Simulation summary

PBE predicts that InBN2 (space group P-4m2) has a hole mass (harmonic mean over directions) of 0.281 m_e, a shear modulus (Hill average) of 110.0 GPa, a Young's modulus (Hill average) of 280.1 GPa, an elastic constant C11 of 375.3 GPa and an elastic constant C12 of 69.84 GPa.
r2SCAN gives β-lithium aluminide (space group Fd-3m) (under uniaxial strain of +1% in the [110] direction) (remark: doubtful: the k-mesh, or the interpolation on it, may be too coarse) a resistivity at 300 K of 38.1 μΩ cm. In experiments on unstrained LiAl (Fd-3m), the resistivity is 21 μΩ cm (295 K).
r2SCAN predicts that wurtzite zinc selenide has a volume of 22.7 Å³/atom. Measurements on it find a volume of 22.39 Å³/atom (diffraction).
PBEsol gives rutile-type magnesium hydride (sheared by +2.25% between the [001] and [100] axes) a bulk modulus of 52 GPa. In the lab, unstrained MgH2 (P42/mnm) shows a bulk modulus of 43 GPa (give or take 2, at room temperature).
r2SCAN predicts that Ta3HfC4 (space group P4/mmm) has a formation energy of -0.85 eV/atom.
CHGNet 0.3.0 (machine-learned potential) predicts that nickeline (NiAs) (space group P63/mmc) (+1.5% uniaxial strain along [0001], other dimensions held) has a lowest optical phonon at the zone centre (negative if imaginary) of -44.21 cm⁻¹.
r2SCAN gives L11 PtCu a density of states within about 0.2 eV of the Fermi level of 0.377 states/eV per atom and a mean Fermi velocity of 8.220 10⁵ m/s.
PBEsol gives Mo2NP (space group P-6m2) a density of states within about 0.2 eV of the Fermi level of 0.630 states/eV per atom, a mean Fermi velocity of 4.025 10⁵ m/s, a Drude plasma energy (mean over directions) of 5.225 eV, a Drude plasma energy (in the basal plane) of 4.577 eV, a Drude plasma energy (along c) of 6.324 eV and a resistivity times mean free path, ρλ (mean over directions) of 8.318 10⁻¹⁶ Ω m².
HSE06 gives wurtzite zinc oxide (biaxial ε<sub>∥</sub> = -1%, (0001) plane) a computed band gap of 2.51 eV. In experiments on unstrained ZnO (wurtzite, P63mc), the band gap is 3.37 eV.
PBEsol predicts that MgS (space group P63mc) has a volume of 22.5 Å³/atom. Experiment gives MgS (Fm-3m) a volume of 17.61 Å³/atom (diffraction).
PBEsol predicts that fluorite-type AuIn<sub>2</sub> (under biaxial strain of +1.6% in the (001) plane, other dimensions fixed) has a resistivity from phonons at 300 K (in the basal plane) of 8.136 μΩ cm, a resistivity from phonons at 300 K (along c) of 8.451 μΩ cm, an electron-phonon coupling constant λ of 0.411 and an electrons' mean free path at 300 K of 14.73 nm. Experimentally, unstrained AuIn2 (Fm-3m) has a resistivity of 6.3 μΩ cm (273 K).
PET-OMAD-S (machine-learned potential) predicts that LiScAl<sub>6</sub> (space group Fm-3m) has a volume of 16.6 Å³/atom.